DFT results

Formula	Symmetry	Case	Method	Remark	Result	lab value
TiPtS3Se	P3m1	Sb substituting for S (site 3 of 3), 1 in 12	MACE-MPA-0+D3(BJ) (machine-learned potential)	-	energy of substitution 1.70 eV	-
MoWTaP₃	R3	Zr substitutional on Ta (Zr_Ta), 1 out of 4	GGA-PBEsol	-	energy of substitution -0.56 eV	-
HgVO3	P-1	sheet, 1 layer	DFT-LDA	-	E_vac − E_VBM 8.13 eV	-
Y3Sc3C2	C2	-	PET-OMAD-S (machine-learned potential)	-	formation energy -0.25 eV/atom	-
AgPd₆Pt	P4/mmm	Cu substitutional on Pt (Cu_Pt), 1 out of 4	GGA-PBEsol	-	energy of substitution -0.22 eV	-
TaHf₂C₂N	P3m1	neutral Hf vacancy (V_Hf) (next to 3 C and 3 N), simulation box of 54 atoms	HSE12s	-	mean density of states in a window of roughly ±0.4 eV centred on EF 0.184 states/eV per atom	-
WSSe	Pnnm	sheet, 3 layers	mTASK	-	CBM depth below vacuum 3.38 eV	-
AuPdPtTi	I4̄m2	-	PET-OMat-S (machine-learned potential)	-	formation energy -0.65 eV/atom	-
Ni₂IrSc₄	R3̄m	-	SevenNet-l3i5 (machine-learned potential)	-	elastic stiffness coefficient c44 35.42 GPa; Poisson's ratio νH in the Hill approximation 0.375; polycrystalline longitudinal sound velocity 4.449 km/s; polycrystalline transverse sound velocity 1.990 km/s; Debye temperature from elastic constants 252.9 K	-
Mg₆TeSe₅	C2/m	-	GGA-PBEsol	-	volume 21.2 Å³ per atom	-
GaNiCoHf(110) slab	F4̄3m	8.5 Å thin film	r²SCAN+rVV10	-	mean density of states in a window of roughly ±0.2 eV centred on EF 0.448 states/eV per atom; electron spin polarization in an energy window around EF 7.83 %; maximum local spin moment 1.454 μB	-
TiNbW2N4	Pmm2	neutral W vacancy (site 1 of 2), 32-atom cell	GGA-PBEsol	-	mean density of states in a window of roughly ±0.4 eV centred on EF 0.316 states/eV per atom	-
ZnMnF₄	P2₁/c	-	HSE	not the ground state	maximum local spin moment 4.659 μB	-
La₂GeMoO₈	I4̄	neutral La vacancy (V_La) (site 2 of 2), pure-element reservoirs, 24-atom supercell	r²SCAN+rVV10	-	defect formation energy 14.72 eV	-
PtIrYSi₂	P4/nmm	neutral Si vacancy (V_Si) (5-fold site), simulation box of 40 atoms	GGA-PBEsol	-	mean density of states in a window of roughly ±0.4 eV centred on EF 0.368 states/eV per atom	-
W₇Nb	P4/mmm	Mo substitutional on W (Mo_W) (site 4 of 4), 1 out of 28	rev-vdW-DF2	-	mean density of states in a window of roughly ±0.4 eV centred on EF 0.420 states/eV per atom	-
Al₄IrCaSi₂	P4/mmm	-	r²SCAN	-	a-axis lattice constant 4.142 Å; cell length c 8.370 Å	-
Gadox (Gd₂O₂S)	-	-	HSE	-	computed maximum gap around the Fermi energy 4.141 eV; computed HOMO-LUMO energy gap ΔEHL 4.141 eV; maximum local spin moment 6.847 μB	optical gap 4.6 eV (roughly, at an unstated temperature), ordered moment 6.78 μB (powder, for Gd, 1.8 K, magnetisation plateau above 12 T)
BaOsF6	R-3	(11-20) surface, 7.5 Å film	HISS	-	computed electronic band gap 3.55 eV	-
MoTi₂HfN₄(112̄0) slab	P3̄m1	5.9 Å thin film	optB88-vdW	doubtful: the cells may differ in a second way, such as a distortion that only some of them made, so their differences needn't come from the stated change	mean density of states in a window of roughly ±0.2 eV centred on EF 0.407 states/eV per atom	-
Ca3Mg4La	P4/mmm	(110) surface, 8.3 Å film	r²SCAN+SOC	doubtful	mean density of states in a window of roughly ±0.2 eV centred on EF 1.081 states/eV per atom	-
Cu₂GeTe₃	Cm	-	r²SCAN-L	doubtful: the average over energy may be far from the value at the Fermi level itself, and can even change the other way	mean density of states in a window of roughly ±0.4 eV centred on EF 0.228 states/eV per atom	-
Cs2MgI4	I4/mmm	-	HSE	-	volume 47.1 Å³ per atom	-
SnPd₂Ti	-	(100) surface slab, t_film ≈ 8 Å, surface ∥ parent {110}_tet, Rh replacing the outermost Pd	r²SCAN	-	magnetization M 0.17 Bohr magnetons per atom	-
ScY₂As₂	P4/mbm	neutral As interstitial (Asᵢ), simulation box of 30 atoms	AM05	-	mean density of states in a window of roughly ±0.4 eV centred on EF 0.639 states/eV per atom	-
Zn₂HgS₂Se	P3m1	Au substitutional on Hg (Au_Hg), 1 out of 4	r²SCAN+D3(BJ)-ATM	doubtful: the moment doesn't fit the electron count, so bands are partly filled on this k-mesh	total magnetic moment per cell 0.777 μB; maximum local spin moment 0.179 μB	-
Ga₄CoIr₂	R3̄m	neutral Ir-on-Ga antisite defect (Ir_Ga) (11-fold site), pure-element reservoirs, 28-atom supercell	GGA-PBEsol	-	defect formation energy 1.58 eV	-
Y₃AsS₂	P3̄m1	-	GGA-PBEsol	without LO-TO splitting	ω_max(Γ) 284 cm-1	-
wurtz-stannite CdAg₂SiS₄	-	-	HSE	-	formation energy -0.58 eV/atom	-
LaCaPTe(112̄0) slab	R3m	6.5 Å thin film	HSE	-	mean nearest-neighbour (NN) spacing 2.901 Å; height difference between the highest and lowest nuclei in the film 4.756 Å; shortest interatomic contact 2.680 Å	-
AlSiTe	C2/m	-	DFT-LDA	-	computed electronic band gap 0.84 eV	-
CoFeLa₂O₆	R3̄	-	PET-OMat-S (machine-learned potential)	-	K0 157 GPa	-